Simulation summary

With hybrid DFT (HSE06), we obtain for a sheet of BaSb2Te4 (on the lattice of PbSb2Te4) a calculated band gap of 1.4 eV.
With DFT (LDA), we obtain for A15 V3Ge (Pm-3n) a mean density of states in a window of roughly ±0.2 eV centred on EF of 1.518 states/eV per atom.
Calculations on Pt4GeSi3 (R3m, #160) with DFT-PBE (remark: doubtful: it includes the strain energy of another functional's geometry) yield a ΔHf of -0.5 eV per atom.
With DFT (LDA), we obtain for B33 NiZr (Cmcm, #63) (under 10 GPa pressure) a mean density of states in a window of roughly ±0.2 eV centred on EF of 0.699 states/eV per atom and an average band velocity magnitude at EF of 3.184 10⁵ m/s.
With PET-OMat-S (machine-learned potential), we obtain for In4As3Sb (Pmm2, #25) an atomic volume of 31 Å³/atom.
Calculations on InAu2Zr2 (P4/mbm, #127) with MACE-MPA-0 (machine-learned potential) yield a ΔHf of -0.5 eV per atom.
With PBE0, we obtain for indium monosulfide (C2/m, #12) a calculated minimum direct band gap of 2.787 eV. When InS (orthorhombic, Pnnm) is measured, the smallest direct gap is 2.58 eV (single crystal, 10 K, optical absorption).
Calculations on Ag5Ge2 (R-3m, #166) (biaxially strained by -0.5% in the (10-10) plane) with RPBE yield a calculated band gap of 0.0 eV.
Calculations on Ag4GeCS6 (Cm, #8) with DFT (r2SCAN) yield an atomic volume of 23 Å³/atom.
With LAK, we obtain for TiHf2SiO8 (I-4m2, #119) an effective mass of electrons of 1.77 mₑ.
With DFT-PBE, we obtain for Ta5Zr3C8 (R-3m, #166) a mean density of states in a window of roughly ±0.4 eV centred on EF of 0.280 states/eV per atom.
Calculations on YNbCoAu (Amm2) (+0.75% uniaxial strain along [001]) with DFT (r2SCAN) yield an atomic volume of 19 Å³/atom.
With PBE+D3(BJ), we obtain for 1T-hafnium diselenide ([11-20] axis strained uniaxially by -1.6%) (remark: without LO-TO splitting) a highest phonon wavenumber at q = 0 (without LO–TO splitting) of 222 cm⁻¹.
Calculations on zinc tin arsenide (P-4m2, #115) with PET-OMat-S (machine-learned potential) yield a lowest optical-branch frequency at the BZ center (negative for an imaginary mode) of 60.18 cm⁻¹.
Calculations on θ-aluminum oxide (biaxially strained by +1% in the (001) plane) with rigid-ion Morse (force field) yield an energy relative to the unstrained structure of 1.961 meV atom⁻¹ and an average in-plane stress (σxx + σyy)/2 (tensile > 0) of 3.509 GPa.
With MACE-MPA-0 (machine-learned potential), we obtain for Ba3HfTi2O9 (Amm2) (+2% uniaxial strain along [001]) an atomic volume of 14 Å³/atom.